1. InGaSSe (space group P3m1): PBE+D3(BJ) volume 25.4 Å³/atom
2. orthorhombic nickel germanide: SevenNet-l3i5 (machine-learned potential) volume 13.6 Å³/atom [experimental value: volume 13.40 Å³/atom (diffraction)]
3. ScLaBiAlO6 (space group R3): MACE-MPA-0+D3(BJ) (machine-learned potential) volume 12.2 Å³/atom
4. monoclinic BiSb3Te6 (space group Cm): PBE+D3(BJ) volume 31.3 Å³/atom
5. In3GaP4 (space group Pm): DFT (r2SCAN) volume 24.3 Å³/atom
6. NiAg2Al5 (space group Pmm2): MACE-MPA-0 (machine-learned potential) volume 15.6 Å³/atom
7. phenacite-type germanium(IV) nitride: DFT (PBEsol) volume 12.4 Å³/atom
8. triclinic AsCrKS7Sb (space group P1): DFT (PBEsol) volume 24.8 Å³/atom
9. 3R-MoTe2 (space group R3m): DFT (LDA) volume 24.9 Å³/atom [experimental value: MoTe2 (P63/mmc): volume 24.96 Å³/atom (diffraction)]
10. rhombohedral BiSbSe2Te (space group R3m): RPBE+D3 volume 30.4 Å³/atom
11. rhombohedral CdLi (space group R-3m): MACE-MPA-0 (machine-learned potential) volume 19.7 Å³/atom
12. rhombohedral ordered In0.8Al0.2As0.4Sb0.6 (space group R3m): DFT (r2SCAN) volume 31.3 Å³/atom
13. D019 Mg3Sn: revPBE+D3(BJ) volume 21.1 Å³/atom
14. Bi4Se3Te3 (space group C2/m): PBE+D3(BJ) volume 31.0 Å³/atom
15. HfZrTi2O8 (space group I-4): DFT (r2SCAN) volume 10.7 Å³/atom
16. cubic ordered Si0.125Ge0.875 (space group P-43m): DFT (PBE) volume 23.5 Å³/atom
17. Al3GaSb4 (space group P-43m): PET-OMat-S (machine-learned potential) volume 30.2 Å³/atom
18. hexagonal germanium oxide (space group P6422): DFT (PBEsol) volume 16.7 Å³/atom [experimental value: GeO2 (P42/mnm): volume 9.22 Å³/atom (diffraction)]
19. monoclinic ordered Ga2AsBr0.5Cl0.5 (space group Pm): MACE-MPA-0 (machine-learned potential) (remark: doubtful: it relaxed to a cell whose proportions differ from the given one's by over 8%) volume 29.9 Å³/atom
20. 2H-niobium disulphide: rVV10 volume 20.2 Å³/atom
21. trigonal C4Si3Ta (space group P3m1): GFN1-xTB (tight binding) volume 11.9 Å³/atom
22. rhombohedral AlBiO3 (space group R3c): DFT (PBEsol) volume 11.0 Å³/atom
23. CaF2-type Ga2Pt: DFT (PBE) volume 18.1 Å³/atom [experimental value: volume 17.21 Å³/atom (diffraction)]
24. orthorhombic C3Ta2V (space group Immm): PET-MAD-S 1.6 (machine-learned potential) volume 10.4 Å³/atom